DFT results

formula	space group	system	measured	theory	remark	calculated band gap [eV]
intermetallic MnFeCo2	P4mm	uniaxial strain ∥ [100]: -1%	-	WC	doubtful	0.00
In7GaPSb7	Cm	-	-	PBE	-	0.00
titanium oxide Ti2O3	R-3m	P = 6 GPa	Ti2O3 (corundum, R-3c) at ambient pressure: band gap = 0.2 eV (approximate, semiconducting phase below 390 K)	B3PW91	doubtful: the step to a band edge, which was taken from another method's bands, may not hold here	2.23
HfNbCr2Al2C2	P3m1	-	-	LDA	-	0.00
intermetallic Ni3Fe	R-3m	uniaxial strain ∥ [0001]: -1.2%	-	PBE	-	0.00
GaAlNSb	Pmm2	-	-	SCAN	-	0.00
Li6NBr3	I4/m	uniaxial strain ∥ [100]: -3%	-	HSE06@PBE	-	3.39
yttrium oxide Y2O3	P6/mmm	-	Y2O3 (Ia-3): band gap = 5.6 eV (approximate)	PBEsol	-	1.78
Ti6BC3	Amm2	-	-	r2SCAN+rVV10+SOC	-	0.00
CdZnSeTe	R3m	-	-	GW (G0W0 from PBE)	-	1.52
magnesium indium aluminum oxide Mg2InAl3O8	Cm	-	-	SCAN	-	3.64
BaPb3Al2Ta2O12	I4mm	-	-	HSE06	-	2.79
alpha-LiAlO2	-	uniaxial strain ∥ [0001]: -1.5%	-	HSE06@PBE	-	8.06
titanium chromium aluminum nitride Ti4CrAlN2	P-6m2	+1% uniaxial deformation along [0001], cell otherwise fixed	-	r²SCAN	-	0.00
rubidium calcium indium phosphide RbCaInP2	P-4m2	-	-	LDA	-	0.68
calcium bismuth tantalum oxide Ca2BiTaO6	I4/m	-	-	HSEsol	-	3.53
GaSbSeTe2	-	sheet	-	PW91	-	0.00
W2Ti2S3Se5	P3m1	-	-	LDA	-	0.00
Ti4MoN3	P63/mmc	-	-	PBEsol	-	0.00
magnesium oxide MgO	P4/nmm	-	MgO (Fm-3m): band gap = 7.8 eV	HSE06	-	3.21
AlBAs2	R3m	uniaxial strain ∥ [1-100]: +1.2%	-	HSE06@PBE	-	1.09
KNbO3	P4mm	-	-	HSE06@PBE	-	3.46
lithium zirconium tungsten oxide Li2ZrWO6	R3	under biaxial strain of -1.5% in the (0001) plane, other dimensions fixed	-	PBEsol	-	3.25
LaSi2NbO8	I-4m2	-	-	HSE06	-	3.74
cerium titanium tin antimonide CeTi2Sn2Sb	P4mm	in the CeTi2Ge2Sb lattice	-	PBE	-	0.00
TaW	Cmme	-0.5% biaxial strain in the (100) plane	-	PBEsol	-	0.00
intermetallic Au9Ag2CuIn3	P3m1	P = 4 GPa	-	PBE	-	0.00
vacancy-ordered double perovskite Cs2SnBr6	-	-	-	HSE06	-	2.37
lanthanum scandium oxide LaScO3	P-3m1	in the LaYO3 lattice	unstrained LaScO3 (Pnma): band gap = 6.0 eV (onset of optical conductivity)	HSE06	-	4.63
intermetallic AuCd3	Pm-3m	-	-	PBEsol	-	0.00
tantalum molybdenum sulfide TaMoS4	-	sheet, both in-plane lattice constants changed by +4.5%	-	PBE	-	0.00
TaNbO5	P21/m	-	-	HSE06@PBE	-	3.70